r²SCAN+rVV10 run on Rb2HfTe2F in P-3m1, No. 164 (remark: the magnetic order is undecided) finished: site magnetic moment (max.) = 0.09 μB, μ_0M_s = 0.01 T, unsigned degree of spin polarisation at EF = 16 %
r²SCAN+U run on NiCoO3 in P-1 finished: site magnetic moment (max.) = 1.61 μB, μ_0M_s = 0.00 T, energy change from FM to the most stable non-FM ordering = -19 meV per magnetic atom
r2SCAN run on ilmenite NiTiO3 in R-3 finished: site magnetic moment (max.) = 1.62 μB, μ_0M_s = 0.00 T, energy change from FM to the most stable non-FM ordering = -5 meV per magnetic atom [observed: ordered moment = 2.3 μB (for Ni, neutron diffraction), saturation moment per atom = 0.446 μB (in a saturating field, 1.5 K, pulsed-field magnetisation)]
r²SCANh run on VW6O12 in R-3 finished: site magnetic moment (max.) = 2.03 μB, μ_0M_s = 0.00 T, energy change from FM to the most stable non-FM ordering = -5 meV per magnetic atom
r2SCAN run on KMn4As3 in P4/mmm finished: site magnetic moment (max.) = 3.96 μB, μ_0M_s = 0.00 T, energy change from FM to the most stable non-FM ordering = -388 meV per magnetic atom
r2SCAN run on Mn2Ni8Ga3Al2Si in R3m, No. 160 (remark: the magnetic order is undecided) finished: site magnetic moment (max.) = 3.59 μB, μ_0M_s = 0.00 T, unsigned degree of spin polarisation at EF = 0.00 %, energy change from FM to the most stable non-FM ordering = -41 meV per magnetic atom
r²SCAN+rVV10 run on Ba2PbInO6 in C2/m, No. 12 (remark: the magnetic order is undecided) finished: site magnetic moment (max.) = 0.17 μB, μ_0M_s = 0.08 T, unsigned degree of spin polarisation at EF = 93 %, energy change from FM to the most stable non-FM ordering = 4 meV per magnetic atom
r2SCAN run on Li11Ni5Ge4O17F3 in P-1 finished: site magnetic moment (max.) = 1.62 μB, μ_0M_s = 0.00 T, energy change from FM to the most stable non-FM ordering = -82 meV per magnetic atom
r2SCAN run on Cr2AlGe3 in C2 finished: site magnetic moment (max.) = 2.49 μB, μ_0M_s = 0.00 T, unsigned degree of spin polarisation at EF = 0.00 %
r²SCAN+rVV10 run on Cs4Pd in P-6m2, No. 187 (remark: the magnetic order is undecided) finished: site magnetic moment (max.) = 0.02 μB, μ_0M_s = 0.01 T, unsigned degree of spin polarisation at EF = 27 %
r2SCAN run on fluorite-type manganous fluoride finished: site magnetic moment (max.) = 4.37 μB, μ_0M_s = 0.00 T, energy change from FM to the most stable non-FM ordering = -13 meV per magnetic atom [observed: MnF2 (P42/mnm): ordered moment = 5.12 μB (for Mn, neutron powder diffraction)]
r²SCAN+U+rVV10 run on CuMg3O4 in I41/acd (remark: the magnetic order is undecided) finished: site magnetic moment (max.) = 0.65 μB, μ_0M_s = 0.00 T, energy change from FM to the most stable non-FM ordering = 0.0 meV per magnetic atom
r2SCAN run on FeAlN2 in Pna21 finished: site magnetic moment (max.) = 3.42 μB, μ_0M_s = 0.00 T, energy change from FM to the most stable non-FM ordering = -492 meV per magnetic atom
r2SCAN run on Mn2FeAl in Imm2, No. 44 finished: site magnetic moment (max.) = 3.22 μB, μ_0M_s = 0.00 T, unsigned degree of spin polarisation at EF = 0.00 %, energy change from FM to the most stable non-FM ordering = -63 meV per magnetic atom
r2SCAN run on SrFe2Al4Si2 in P4/mmm, No. 123 finished: site magnetic moment (max.) = 1.53 μB, μ_0M_s = 0.00 T, unsigned degree of spin polarisation at EF = 0.00 %, energy change from FM to the most stable non-FM ordering = -73 meV per magnetic atom
r2SCAN run on Mn4Al3Si5 in P4mm, No. 99 finished: site magnetic moment (max.) = 1.17 μB, energy change from FM to the most stable non-FM ordering = -35 meV per magnetic atom
r2SCAN run on Y3ZrO in Pm-3m finished: site magnetic moment (max.) = 1.22 μB, μ_0M_s = 0.00 T, unsigned degree of spin polarisation at EF = 0.00 %, energy change from FM to the most stable non-FM ordering = -121 meV per magnetic atom
r²SCAN+U run on Ni7O8 in C2/m, No. 12 finished: site magnetic moment (max.) = 1.67 μB, μ_0M_s = 0.00 T, energy change from FM to the most stable non-FM ordering = -79 meV per magnetic atom
r2SCAN run on Ca6FeN5 in Pbcm, No. 57 finished: site magnetic moment (max.) = 2.16 μB, μ_0M_s = 0.00 T, energy change from FM to the most stable non-FM ordering = -3 meV per magnetic atom
r2SCAN run on BaFeN3 in Cmcm finished: site magnetic moment (max.) = 2.45 μB, μ_0M_s = 0.00 T, energy change from FM to the most stable non-FM ordering = -416 meV per magnetic atom
r2SCAN run on Sr3V2WO9 in P4/mmm, No. 123 finished: site magnetic moment (max.) = 1.04 μB, μ_0M_s = 0.00 T, unsigned degree of spin polarisation at EF = 0.00 %, energy change from FM to the most stable non-FM ordering = -34 meV per magnetic atom
r²SCAN+U run on BeMn(BO3)2 in R-3, No. 148 (remark: the magnetic order is undecided) finished: site magnetic moment (max.) = 2.66 μB, μ_0M_s = 0.46 T, energy change from FM to the most stable non-FM ordering = 0.0 meV per magnetic atom
r²SCAN+U run on Er2VO5 in Pnma, No. 62 (remark: 4f moments left out) finished: site magnetic moment (max.) = 0.72 μB, μ_0M_s = 0.00 T, energy change from FM to the most stable non-FM ordering = -4 meV per magnetic atom
r²SCAN+U run on Ag4NiCo2MnO8 in P2/m, No. 10 (remark: the magnetic order is undecided) finished: site magnetic moment (max.) = 2.65 μB, μ_0M_s = 0.06 T, energy change from FM to the most stable non-FM ordering = -22 meV per magnetic atom
r2SCAN run on FeCoNi2 in P42/mmc finished: site magnetic moment (max.) = 3.04 μB, μ_0M_s = 1.61 T, unsigned degree of spin polarisation at EF = 51 %, energy change from FM to the most stable non-FM ordering = 148 meV per magnetic atom
r²SCAN+U run on VWO4 in I4_1md, No. 109 finished: site magnetic moment (max.) = 1.56 μB, μ_0M_s = 0.53 T, energy change from FM to the most stable non-FM ordering = 4 meV per magnetic atom
r²SCAN+U run on Cu3Fe4AuO8 in R-3m finished: site magnetic moment (max.) = 3.99 μB, μ_0M_s = 0.00 T, energy change from FM to the most stable non-FM ordering = -9 meV per magnetic atom
r2SCAN run on Ti5Si3 in I4/mcm finished: site magnetic moment (max.) = 0.43 μB, μ_0M_s = 0.00 T, unsigned degree of spin polarisation at EF = 0.00 %, energy change from FM to the most stable non-FM ordering = -16.3 meV per magnetic atom
r²SCAN+rVV10 run on La3RuN5 in I4/mcm, No. 140 finished: site magnetic moment (max.) = 0.57 μB, μ_0M_s = 0.00 T, unsigned degree of spin polarisation at EF = 0.00 %, energy change from FM to the most stable non-FM ordering = -64 meV per magnetic atom
r²SCAN+U run on MoO(PO4) in Cc finished: site magnetic moment (max.) = 0.43 μB, μ_0M_s = 0.00 T, energy change from FM to the most stable non-FM ordering = -6 meV per magnetic atom
r2SCAN run on RbMn4O8 in P21/m (remark: the magnetic order is undecided) finished: site magnetic moment (max.) = 3.17 μB, μ_0M_s = 0.08 T, energy change from FM to the most stable non-FM ordering = -26 meV per magnetic atom
r²SCAN+U run on WMoO4 in I4_1md, No. 109 finished: site magnetic moment (max.) = 1.65 μB, μ_0M_s = 0.66 T, energy change from FM to the most stable non-FM ordering = 12 meV per magnetic atom